DFT results

| compound | space group | system | method | result | measured |
|---|---|---|---|---|---|
| KTiCd$_5$ | P2$_1$/m | - | r2SCAN | density 5.46 g/cm³; energy above competing phases 219 meV/atom; cohesive energy 1.45 eV/atom; states at Fermi level 0.44 per eV per atom | - |
| LaTh2Mn3C6 | Amm2 | (102) surface | r2SCAN | surface energy 1.56 J/m² | - |
| Ti$_{3}$PdO$_{8}$ | Pmmm | - | HSE06 | energy of formation -2.43 eV per atom | - |
| NbNa$_{7}$O$_{6}$ (110) | P2$_{1}$3 | - | r2SCAN | ionization potential 3.23 eV | - |
| Bi$_{3}$Sn$_{2}$Ag | P-3m1 | - | r²SCAN+rVV10 | volume 28.9 Å³ per atom | - |
| AuRuO2 | Cmc21 | - | r2SCAN | net moment 0.00 μB per atom | - |
| SnMn$_{6}$ | C2/m | - | r2SCAN | shear modulus 39 GPa; Young's modulus 101 GPa | - |
| arsenic selenide | P2$_{1}$/m | - | r²SCAN+D4 | energy of formation -0.11 eV per atom | As2Se3 (phase not stated): formation enthalpy = -24.5 kcal/mol (298 K) |
| Zn2SeS | I-42d | light: 405, lifetime: 1, gap: HSE06, bands: semilocal | a photovoltaic cell's simulation (drift-diffusion, with HSE06's gap and AMSET on r²SCAN's bands) | cell efficiency under the laser at 405 nm 66.9 %; open-circuit voltage under the laser at 405 nm 2.37 V; short-circuit current per watt under the laser at 405 nm 324 mA/W; fill factor under the laser at 405 nm 87 % | - |
| TiNb3B8 | P6/mmm | - | r2SCAN | energy of formation -0.85 eV per atom | - |
| TiPd$_{2}$O$_{6}$ (001) | P2/m | - | r2SCAN | work function 7.05 eV | - |
| tetragonal molybdenum nickel boride | - | - | r2SCAN | volume 10.3 Å³ per atom | Mo2NiB2 (Immm): volume = 10.23 Å³/atom (diffraction) |